Simulation summary

We ran PBE0 on phosphorus on the tin site (PSn) in trigonal ordered Sn0.25Si0.75 in P3m1, trigonal (1/9 substitution) (remark: doubtful) and found that its M_tot per cell is 1 Bohr magnetons. When a (100)-oriented surface of tetragonal hafnia in P4_2/nmc, tetragonal (thickness t = 9.0 Å) is calculated with WC, the ionization potential is 4.99 eV. We ran DFT (PBEsol) on a (100)-oriented surface of tetragonal ordered CsCl0.2Br0.8 in I4/m, tetragonal (thickness t = 5.6 Å) and found that its surface energy γ is 0.13 J/m². When monoclinic Ga10SbP7As2 in Pm, monoclinic is calculated with DFT (PBEsol), the hole conductivity effective mass (directional harmonic mean) is 0.202 m_0 and the Ga5P4As–Ga5Sb4As mixing energy (R3m endmembers as reference) is 21.22 meV per atom. We ran HSE06@PBE on a neutral silicon antisite on the germanium site (SiGe) (site 1 of 6) in monoclinic ordered Si0.5Ge0.5 in Cm, monoclinic (cell size N_atoms = 36) and found that its computed widest DOS gap near the Fermi level E_F is 0.714 eV and its computed HOMO-LUMO gap is 0.714 eV. As measured, Si0.5Ge0.5 (alloy, amorphous) has an optical gap of 1.43 eV (film, hydrogenated a-Si,Ge:H, about 50 at.% Ge, magnetron sputtered, Tauc plot). We ran DFT (LDA) on a (110)-oriented slab of cesium iodide (thickness ~10 Å, K replacing the outermost Cs atoms) and found that its computed band gap is 2.82 eV. When a (001)-oriented surface of B1 titanium carbide (thickness t = 12.9 Å) is calculated with DFT (PBE), the workfunction is 4.52 eV. Experimentally, it has a work function of 3.8 eV ((001) face, experiment quoted from Oshima et al.). We ran DFT (PBE) on B1 tantalum carbide and found that its lattice parameter a is 4.476 Å, its crystal density is 14.29 g/cc, its mean nearest-neighbour (NN) spacing is 2.238 Å and its average nearest-neighbor distance around Ta (CN = 6) is 2.238 Å. Measurements on TaC (Fm-3m) find a = 4.453 Å (B1 (NaCl type)) and a density of 14.3 g/cm³ (face-centred cubic). When V substituting for Pt in PtSSe in P-3m1 (1 in 8) is calculated with DFT (PBE), the near-Fermi-level density of states (DOS, window half-width ≈ 0.4 eV) is 0.264 states/eV per atom, the DOS spin polarization near E_F is 33.07 %, the M_tot per cell is 1.564 Bohr magnetons and the largest local spin magnetic moment μ_spin is 1.485 Bohr magnetons. We ran DFT (PBE) on TiSb2 in I4/mcm and found that its E_form is -0.39 eV atom⁻¹. When the (110) surface of 3C-SiC in F-43m (7.8 Å film, hydrogen-capped) is calculated with PET-MAD-S 1.6+D3(BJ) (machine-learned potential), the surface energy γ relative to the bulk crystal and gas-phase H2 is 0.269 J/m². When CuPt-ordered In2PAs in R3m is calculated with hybrid DFT (HSE06), the computed min. direct gap is 0.866 eV. We ran DFT (PBEsol) on calcium on the scandium site (CaSc) in tetragonal ordered In0.5Sc0.5N in P4/mmm, tetragonal (1/8 substitution) and found that its ΔE_sub is 2.63 eV. We ran DFT (r2SCAN) on a (11-20)-oriented surface of trigonal Hg3S2Te in P3m1, trigonal (thickness t = 6.6 Å) and found that its mean nearest-neighbour (NN) spacing is 2.562 Å, its film thickness t from the outermost nuclear positions is 5.149 Å and its shortest nearest-neighbor distance is 2.478 Å. We ran PW91 on orthorhombic Nb8CN5 in C222, orthorhombic (remark: doubtful: it includes the strain energy of another functional's geometry) and found that its Nb4N3–Nb4C3 mixing energy (I4/mmm endmembers as reference) is 1.458 meV per atom. When Ga substituting for Ge (site 1 of 2) in Ge2SiN4 in Cc (1 in 8) is calculated with DFT (LDA), the M_tot per cell is 1 Bohr magnetons and the largest local spin magnetic moment μ_spin is 0.139 Bohr magnetons.